Simulation summary

According to MACE-MPA-0 (machine-learned potential), ordered Si0.5Ge1.5C3 [No. 8] has a polycrystalline shear wave velocity of 4.461 km s⁻¹ and a θ_D from the mean sound velocity of 667.6 K. At the r2SCAN+D3(BJ) level, Bi2SeSCl2 [No. 26] shows an average distance from Se to its 3 nearest neighbors of 2.788 Å. According to PBEsol, Zr2Hf2CN [No. 5] has a V/N of 16.1 Å³/atom. According to r2SCAN+D3(BJ), GaAlLi2Te4 [No. 82] (remark: doubtful: it includes the strain energy of another functional's geometry) has a LiGaTe2–LiAlTe2 mixing energy (I-42d endmembers as reference) of 0.696 meV per atom. At the PET-MAD-S 1.6 (machine-learned potential) level, a neutral Pd vacancy in ThPdPb [F-43m] (24-atom cell, from the pure elements) shows a ΔE_f of 1.54 eV. According to LDA, a substitutional antimony impurity at the molybdenum site (site 2 of 3) in Mo3TiSe2Te6 [No. 156] (16.7% Sb-doped) has a N(E) within ~0.4 eV of E_F of 0.345 states/eV per atom. According to N12, BiSb5Se9 [P31m] (remark: doubtful: it includes the strain energy of another functional's geometry) has a Bi2Se3–Sb2Se3 mixing energy (P-3m1 endmembers as reference) of -0.797 meV per atom. According to r2SCAN, a neutral missing titanium atom in TaTi3C2 [No. 166] (24-atom host supercell, chemical potentials taken from the elemental phases) has a ΔE_f of 4.23 eV. At the PBEsol level, the AlNiP (110) surface [No. 216] (7.7 Å thin film) shows a surface energy σ of 1.26 J m⁻². According to HSE06, Ge substituting for Sb in a sheet of BiSbSeTe2 (1 in 7) (remark: doubtful) has a net spin magnetisation per cell of 1 μB. According to r2SCAN+D3(BJ), SnTe2 [R-3m] has a N(E) within ~0.2 eV of E_F of 0.359 states/eV per atom. According to PBEsol, a neutral missing hafnium atom (site 3 of 3) in Zr2Hf3C3N2 [No. 1] (supercell of 30 atoms) has a N(E) within ~0.4 eV of E_F of 0.241 states/eV per atom. At the r2SCAN+SOC level, a neutral Bi-on-Pt antisite (site 4 of 4) in Pt9Sn2Bi [P4/mmm] (24-atom cell, from the pure elements) (remark: doubtful: it includes the strain energy of another functional's geometry) shows a ΔE_f of 2.42 eV. At the LAK level, Ni substituting for Zn in ilmenite-type ZnTiO3 [R-3] (25% Ni) shows a net spin magnetisation per cell of 2 μB and a highest spin magnetic moment among all atomic sites of 1.688 μB. According to r2SCAN+D3(BJ)-ATM, the CuPdHf4 (110) surface [No. 123] (9.0 Å thin film) has a N(E) within ~0.2 eV of E_F of 0.843 states/eV per atom. According to r2SCAN, a neutral missing silicon atom (next to 1 Mo, 3 Si and 8 Ti) in MoTi4Si3 [No. 65] (32-atom host supercell, chemical potentials taken from the elemental phases) has a ΔE_f of 2.05 eV. According to LDA, ReLiNaI6 [No. 149] (remark: not the ground state) has a highest spin magnetic moment among all atomic sites of 2.030 μB. According to PBEsol, Ni5O8 [No. 12] (remark: not the ground state; doubtful) has a V/N of 9.2 Å³/atom. According to MVS, a neutral Sc-on-Al antisite in Sc6Al2CN [Fm-3m] (40-atom cell) has a N(E) within ~0.4 eV of E_F of 0.422 states/eV per atom. According to HSE06, the GaPd2Pt3 (010) surface [No. 12] (8.4 Å thin film) has a WF of 5.02 eV. At the r2SCAN level, a substitutional cadmium impurity at the palladium site (site 2 of 2) in Pd3NaGe2 [No. 74] (site fraction 1/18) shows a N(E) within ~0.4 eV of E_F of 0.245 states/eV per atom. At the optB88-vdW level, a neutral missing yttrium atom in GaPd5Y [No. 123] (28-atom host supercell, chemical potentials taken from the elemental phases) (remark: doubtful: it includes the strain energy of another functional's geometry) shows a ΔE_f of 5.24 eV. According to mBEEF, Sc2Ga3AlN6 [C2/m] has an electron effective mass m* of 0.61 m₀. At the HSE06 level, the SnCu2S3 (110) surface [No. 36] (11.4 Å thin film) shows an ionization potential (IP) of 5.77 eV. In experiments on SnCu2S3 (Cc), the ionisation energy is 5.18 eV (powder, photoemission yield spectroscopy). At the r2SCAN level, the ZnRh3W2 (110) surface [No. 123] (3.9 Å thin film) shows a surface energy σ of 2.76 J m⁻². At the r2SCAN+SOC level, a neutral La-on-Y antisite in LaYGaAl [F-43m] (32-atom cell, from the pure elements) (remark: doubtful: it includes the strain energy of another functional's geometry) shows a ΔE_f of 0.23 eV. At the HSE06 level, the Na2CsH2F (010) surface [No. 71] (9.2 Å thin film) shows a computed E_gap of 3.93 eV. According to r2SCAN, a substitutional bismuth impurity at the lead site (site 1 of 4) in Pb7Se2Te5 [No. 2] (site fraction 1/14) has an energy of substitution of 1.32 eV. At the LDA level, InCuPd4 [No. 12] (remark: doubtful: it includes the strain energy of another functional's geometry) shows a ΔE_f of -0.27 eV atom⁻¹. According to r2SCAN, In3As2P [No. 36] has a compression modulus of 61 GPa. According to LDA, the InSb (001) surface [No. 136] (11.6 Å thin film) has an ionization potential (IP) of 4.69 eV. In experiments on InSb (F-43m), the ionisation energy is 4.77 eV (photothreshold). At the PBEsol+U level, CuCoS2 [R-3m] shows an electron effective mass m* of 0.48 m₀.